Computed values

compound  symmetry  case  observed  theory  remark  result
orthorhombic MoTa₃(010)  Immm, No. 71  6.9 Å film  -  DFT-r2SCAN  doubtful  average DOS within approximately ±0.2 eV of the Fermi level 1.170 states/eV per atom
InGa3P3As  Cm  neutral P-on-Ga antisite (site 1 of 4), 32-atom cell, from the pure elements  -  DFT-r2SCAN  -  E_form 3.00 eV
orthorhombic barium trisulfide  Aea2, No. 41  -  BaS3 (P21212): volume = 24.16 Å³/atom (diffraction)  PBEsol+D3  -  volume per atom 26.5 Å^3/atom
orthorhombic AlGaBAs₃(100)  Imm2, No. 44  11.3 Å film  -  HSE03  -  E_vac − E_CBM 4.58 eV